According to LDA, Fe2As2O7 [C2/m] has a total magnetic moment per atom of 0.73 Bohr magnetons per atom.
According to r2SCAN, Ti5Al2 [C2/m] has a lowest q = 0 optical phonon frequency ν_opt (minus sign if imaginary) of 163.2 cm-1.
According to r2SCAN, tetragonal copper cadmium germanium selenide (-3.6% (001) biaxial strain) has a calculated VBM–CBM gap of 0.16 eV. In experiments on unstrained Cu2CdGeSe4 (tetragonal stannite, I-42m), the band gap is 1.2 eV (single crystal, 300 K, optical absorption).
According to PBEsol+D3(BJ), Cs2LaBiS4 [P2/m] (with the lattice vectors of Rb2LaBiS4) has a calculated minimum direct band gap of 2.183 eV.